[PBEsol+D3(BJ)] Ag2CdGeS4 (space group I-4), +2.25% biaxial strain in the (001) plane: theoretical band gap = 0.7 eV; vs expt.: unstrained Ag2CdGeS4 (Pna21): band gap = 2.32 eV (UV/vis/NIR diffuse reflectance)
[r2SCAN meta-GGA] Rb3LaF6 (space group C2/m, no. 12) (remark: without LO-TO splitting): highest-frequency Γ mode without LO–TO splitting = 431 cm⁻¹
[DFT-LDA] BrCl (space group Cmcm, no. 63): atomic volume = 26 Å³ per atom
[optB88-vdW] Ba3BrCl5 (space group Amm2): E_form = -2.9 eV per atom
[DFT-LDA] AuSi (space group Immm, no. 71) (remark: doubtful: it includes the strain energy of another functional's geometry): E_form = 0.0 eV per atom
[SOGGA11] AlInN2 (space group P-4m2), +1% uniaxial strain along [100] (remark: doubtful): mean high-frequency relative permittivity = 6.124, polarization-averaged long-wavelength refractive index = 2.475
[r2SCAN meta-GGA] WNbMo4 (space group P-3m1, no. 164): atomic volume = 16 Å³ per atom
[DFT (PBEsol)] Ba2NaO3 (space group Immm, no. 71): DOS within ~0.4 eV of EF = 1.320 states/eV per atom
[r2SCAN meta-GGA] In4BN2Sb3 (space group R3m, no. 160) (remark: doubtful): DOS within ~0.2 eV of EF = 0.311 states/eV per atom
[TASK] BN (space group P-6m2, no. 187), at 4.5 GPa: theoretical band gap = 5.8 eV; vs expt.: BN (P-6m2) at ambient pressure: optical gap = 6.04 eV (deep-UV cryogenic micro-photoluminescence of the exciton)
[DFT (PBEsol)] Nb3W5 (space group I-4m2, no. 119): lowest optical phonon frequency at Γ (imaginary shown as negative) = 127.1 cm⁻¹, phonon contribution to the basal-plane electrical resistivity at 300 K = 4.145 uOhm cm, ρph(300 K) along c = 5.357 uOhm cm, electron-phonon coupling strength λ = 0.216, electronic MFP λe (T = 300 K) = 19.71 nm
[DFT (PBEsol)] LiGaS2 (space group I-42d, no. 122): E_form = -1.1 eV per atom
[PET-MAD-S 1.6 (machine-learned potential)] IrAl7 (space group Cmmm, no. 65): atomic volume = 15 Å³ per atom
[r2SCAN+rVV10] SnGeTe3 (space group P-31m, no. 162): unit-cell edge length a = 7.154 Å, cell length c = 7.166 Å, density = 6.003 g/cm^3, ⟨dNN⟩ = 2.652 Å, average distance from Sn to its 6 nearest neighbors = 3.085 Å
[r2SCAN+rVV10] Mo2TiSe6 (space group C2/m, no. 12): compression modulus = 40 GPa
[HSE06 hybrid DFT] B5AlP4As2 (space group P3m1, no. 156) (remark: doubtful: it includes the strain energy of another functional's geometry): E_form = -0.2 eV per atom
[r2SCAN+D3(BJ)] Nb4Si3GeS4 (space group I-42m): atomic volume = 16 Å³ per atom
[SevenNet-l3i5 (machine-learned potential)] LaAu4ZnIn (space group I-4m2, no. 119): atomic volume = 21 Å³ per atom
[r2SCAN meta-GGA] D022 VPd3 (space group I4/mmm), -1% biaxial strain in the (001) plane: atomic volume = 14 Å³ per atom; vs expt.: unstrained VPd3 (I4/mmm): volume = 14.34 Å³/atom (diffraction)
[HSE06 hybrid DFT] Ta6O (space group C2/m), -1.2% biaxial strain in the (001) plane: atomic volume = 16 Å³ per atom
[DFT (PBEsol)] CaLa2CuAl3Ge2 (space group Amm2, no. 38) (remark: without LO-TO splitting): highest-frequency Γ mode without LO–TO splitting = 284 cm⁻¹
[r2SCAN+rVV10] WPtS3Se (space group P3m1, no. 156): DOS within ~0.2 eV of EF = 0.150 states/eV per atom
[MS-PBEl] Mg2Zn2S3Te (space group Amm2, no. 38), uniaxially strained by -3.6% along [010]: theoretical band gap = 1.6 eV
[DFT (PBEsol)] Rb2Li2GeO4 (space group C2/m): conduction-band effective mass = 0.39 mₑ